Calculated properties

| crystal | symmetry | system | theory | remark | computed band gap [eV] | experiment |
|---|---|---|---|---|---|---|
| Mg<sub>3</sub>SrBaO<sub>5</sub> | Imm2 | - | LDA | - | 1.66 | - |
| TiMn<sub>2</sub>CdO<sub>6</sub> | R3 | lattice fixed to that of CdMn<sub>2</sub>SnO<sub>6</sub> | PBEsol+DMFT | - | 2.39 | - |
| Cd<sub>3</sub>Au<sub>2</sub> | R-3m | - | r2SCAN | - | 0.00 | - |
| SiO2 | P21/c | - | DD-r2SCANH | - | 10.48 | SiO2 (quartz, P3121): band gap = 9.0 eV (approximate) |
| LuRu3B | Pm-3m | - | rev-vdW-DF2 | - | 0.00 | - |
| Os<sub>2</sub>N | P6<sub>3</sub>/mmc | - | r2SCAN+rVV10 | - | 0.00 | - |
| TiMo5 | Cmmm | - | LDA (VWN) | - | 0.00 | - |
| Sb3GaS4Te2 | Cm | - | HISS | - | 0.00 | - |
| wurtzite gallium nitride | - | -2% (10-10) biaxial strain | DD-r2SCANH | - | 3.73 | unstrained GaN (wurtzite, P63mc): band gap = 3.42 eV |
| Ti<sub>4</sub>C<sub>2</sub>PS | P-6m2 | - | SOGGA11 | - | 0.00 | - |
| GeSi4 | C2/m | - | PBE0 | - | 1.73 | Si0.8Ge0.2 (alloy, amorphous): optical gap = 1.62 eV (film, hydrogenated (a-Si1-xGex:H), glow discharge) |
| BaSnF6 | Fm-3m | - | HSE06 | - | 8.16 | - |
| Hf2CN4 | P-3m1 | +2% uniaxial strain along [0001], other dimensions held | HSE06 | - | 3.46 | - |
| AuCa<sub>2</sub>N | R3m | - | GW (G₀W₀@r2SCAN) | - | 0.99 | - |
| Ni<sub>3</sub>Fe<sub>3</sub>SbAs<sub>2</sub> | P-62m | - | PBEsol+SOC | not the ground state | 0.00 | - |
| ordered Ca<sub>2</sub>Pd<sub>2</sub>Zn<sub>0.5</sub>Cd<sub>0.5</sub> | C2/m | - | r2SCAN+SOC | - | 0.00 | - |
| InY<sub>2</sub>RbS<sub>4</sub> | P-6m2 | ε<sub>biax</sub> = +2% in the (11-20) plane, all other strains zero | PBEsol | - | 1.65 | - |
| Mo<sub>2</sub>WNb | Imm2 | - | HSE06 | - | 0.00 | - |
| FeRuO<sub>3</sub> | Amm2 | - | HSE06 | not the ground state; doubtful | 0.78 | - |
| TaAlPb<sub>2</sub>O<sub>6</sub> | R-3 | - | PBEsol | - | 2.62 | - |
| Fr2RhF5 | P4/mmm | -2% biaxial strain in the (001) plane | r2SCAN+D3(BJ) | - | 0.59 | - |
| HfV3Ru4 | P4/mmm | - | HSEsol | - | 0.00 | - |
| nickel(II) sulfide | Fm-3m | - | r2SCAN | - | 0.00 | NiS (hexagonal NiAs-type, low-temperature phase, P63/mmc): band gap = 0.15 eV (single crystal, optical reflectivity) |
| AgLaSrSSe<sub>2</sub> | Cmcm | - | HISS+SOC | - | 2.60 | - |